Computed values

Crystal; Space group; System; expt.; Theory; Result
RuMnSe4; Cmmm, #65; -; -; DFT (r2SCAN); "electronic density of states near the Fermi level (within about 0.2 eV) 0.696 states/eV per atom; spin polarisation of the electronic states near the Fermi level 23.06 %; largest local spin magnetic moment μ_spin 3.471 Bohr magnetons"
TiGeSi2O8; Immm; -1% biaxial strain in the (100) plane; -; DFT (r2SCAN); "unit-cell parameter a 5.630 Å; unit-cell edge length b 6.060 Å; cell length c 6.136 Å; mass per unit volume 4.833 g/cm³; average distance from each atom to its closest neighbor 1.803 Å; shortest bond length from O to its first coordination sphere 1.769 Å"
ZrMoP2; Imm2; +0.5% uniaxial strain along [001]; -; DFT-PBEsol; "maximum distance from P to its first-shell neighbors 2.620 Å; mean transverse normal strain -0.149 %"
ordered Cd0.75Zn0.25; Pm-3m, #221; -; -; PW91; electronic density of states near the Fermi level (within about 0.2 eV) 0.357 states/eV per atom
cubic BaZrO3; Pm-3m; -; a = 4.195 Å (cubic perovskite, powder, undoped, XRD Rietveld refinement), density = 6.23 g/cm³ (cubic perovskite, theoretical density); DFT-PBE; "unit-cell parameter a 4.231 Å; mass per unit volume 6.062 g/cm³; average distance from each atom to its closest neighbor 2.291 Å; shortest bond length from Ba to its first coordination sphere 2.992 Å; maximum distance from Ba to its first-shell neighbors 2.992 Å"
BaTm2MnO5; I4/mcm; -; -; PBE+U; "unit-cell parameter a 6.520 Å; cell length c 11.71 Å"
Li2Cu2NCl; Immm, #71; biaxial ε∥ = +1%, (010) plane; -; DFT-PBEsol; "strain energy 0.602 meV/atom; half-trace of the in-plane stress tensor (compression negative) 0.596 GPa"
chalcopyrite ZGP; I-42d, #122; +1.5% axial strain in the [001] direction; unstrained ZnGeP2 (I-42d): band gap = 2.0 eV (single crystal, absorption edge and electroreflectance); HSE06@PBE; theoretical energy band gap 1.86 eV